Calculated properties

Compound, Space group, Case, Functional, Result, experiment
MoW3Se6Te2, No. 25, "under uniaxial strain of +2% in the [001] direction, other dimensions fixed", LDA, hole mass (harmonic mean over directions) 0.988 m_e, -
SbNbP2Cl2, No. 187, at p = 2 GPa, PBE+D3(BJ), change in volume -5.346 %, -
tin dioxide, No. 180, -, PBE, volume 23.2 Å³ per atom, SnO2 (P42/mnm): volume 11.92 Å³/atom (diffraction)
Sr3GeSe4, No. 221, -, PBEsol, shear modulus (Hill average) 28.37 GPa; Young's modulus (Hill average) 71.14 GPa; elastic constant C11 115.3 GPa; elastic constant C12 14.64 GPa; elastic constant C44 18.95 GPa, -